Formula  Space group  Method  Lattice constant a [Å]  Lattice constant b [Å]  Lattice constant c [Å]  Density [g/cm³]  Mean distance to the nearest neighbour [Å]  Shortest distance from Co to its first shell of neighbours [Å]  experiment
VCoSi (vanadium cobalt silicide)  Pnma  GGA-PBEsol  5.892  3.520  6.751  6.545  2.310  2.221  a = 5.954, b = 3.596, c = 6.856 Å (293 K, diffraction, on the paper's own axes)